Computed values

Crystal, Symmetry, System, Functional, Remark, Result, experiment
MnBaO3, No. 186, "(0001) biaxial strain, ε = +0.75%", PBEsol, -, length of lattice vector a 5.683 Å; c lattice constant 4.862 Å; volumetric mass density 5.868 g cm⁻³; average nearest-neighbor distance ⟨dNN⟩ 2.085 Å; shortest bond length from Ba to its first coordination sphere 2.839 Å; largest Ba–ligand distance in the first coordination shell 3.590 Å, "unstrained MnBaO3 (P63mc): a = 5.7, c = 4.816 Å (powder X-ray diffraction); unstrained MnBaO3 (α, BaNiO3 type, P63mc): density = 6.06 g/cm³ (pycnometry)"
NbPSe, No. 71, +2% [010] uniaxial strain, PBEsol, -, length of lattice vector a 3.409 Å; length of lattice vector b 4.902 Å; c lattice constant 12.34 Å; volumetric mass density 6.537 g cm⁻³; average nearest-neighbor distance ⟨dNN⟩ 2.540 Å; shortest bond length from P to its first coordination sphere 2.333 Å, "NbPSe (Immm): a = 3.462, b = 4.821, c = 12.33 Å (diffraction, on the paper's own axes)"
ZrNbGe2O8, No. 115, -, PBEsol, -, length of lattice vector a 3.460 Å; c lattice constant 10.54 Å; volumetric mass density 6.018 g cm⁻³; average nearest-neighbor distance ⟨dNN⟩ 1.947 Å; shortest bond length from O to its first coordination sphere 1.902 Å; largest O–ligand distance in the first coordination shell 1.998 Å, -
ordered Zr0.5Ti0.5N, No. 187, -, PBE, -, length of lattice vector a 3.078 Å; c lattice constant 5.310 Å; volumetric mass density 6.369 g cm⁻³; average nearest-neighbor distance ⟨dNN⟩ 2.199 Å, -
GaInO3, No. 148, -, PBE, -, length of lattice vector a 5.305 Å; c lattice constant 14.31 Å; volumetric mass density 6.642 g cm⁻³; average nearest-neighbor distance ⟨dNN⟩ 2.013 Å, -
hexagonal BaTiS3, P63/mmc, -, r2SCAN, -, length of lattice vector a 6.777 Å; c lattice constant 5.845 Å; volumetric mass density 4.019 g cm⁻³; average nearest-neighbor distance ⟨dNN⟩ 2.619 Å, "a = 6.743, c = 5.832 Å (2H-BaNiO3 type)"
NiPt2Co2Fe5, No. 123, +2% [110] uniaxial strain, PBEsol, -, length of lattice vector a 2.684 Å; c lattice constant 16.67 Å; volumetric mass density 11.70 g cm⁻³; average nearest-neighbor distance ⟨dNN⟩ 2.467 Å; shortest bond length from Ni to its first coordination sphere 2.471 Å; largest Ni–ligand distance in the first coordination shell 2.684 Å, -
Zn7S4Se3, No. 160, "(0001) biaxial strain, ε = +1.6%", r2SCAN, -, length of lattice vector a 3.956 Å; c lattice constant 66.16 Å; volumetric mass density 4.571 g cm⁻³; average nearest-neighbor distance ⟨dNN⟩ 2.372 Å; shortest bond length from S to its first coordination sphere 2.332 Å; largest S–ligand distance in the first coordination shell 2.389 Å, -
Sn4Pt, No. 68, -3% [001] uniaxial strain, r2SCAN, "doubtful: the k-mesh, or the interpolation on it, may be too coarse", length of lattice vector a 6.498 Å; c lattice constant 6.264 Å, "Sn4Pt (Ccce): a = 6.426, b = 11.381, c = 6.397 Å (diffraction, on the paper's own axes)"
GeBi4Te7, No. 164, -, rev-vdW-DF2, -, length of lattice vector a 4.389 Å; c lattice constant 23.99 Å; volumetric mass density 7.476 g cm⁻³; average nearest-neighbor distance ⟨dNN⟩ 3.083 Å; shortest bond length from Ge to its first coordination sphere 3.024 Å; largest Ge–ligand distance in the first coordination shell 3.024 Å, "a = 4.36 Å (GeSb4Te7 type, trigonal), density = 7.638 g/cm³ (trigonal, calculated from X-ray cell)"
Ge3SiC, R3m, -1% uniaxial strain along [0001], PBEsol, -, length of lattice vector a 3.680 Å; c lattice constant 45.16 Å; volumetric mass density 4.852 g cm⁻³; average nearest-neighbor distance ⟨dNN⟩ 2.158 Å; shortest bond length from Ge to its first coordination sphere 1.975 Å; largest Ge–ligand distance in the first coordination shell 2.429 Å, -
3R-CrCuO2, -, pressure: 6 GPa, PBE, -, length of lattice vector a 2.926 Å; volumetric mass density 5.658 g cm⁻³; average nearest-neighbor distance ⟨dNN⟩ 1.822 Å; ⟨d⟩ from the Cr site to its 2 NNs 1.743 Å, "CrCuO2 (R-3m) at ambient pressure: a = 2.973, c = 17.1 Å (diffraction)"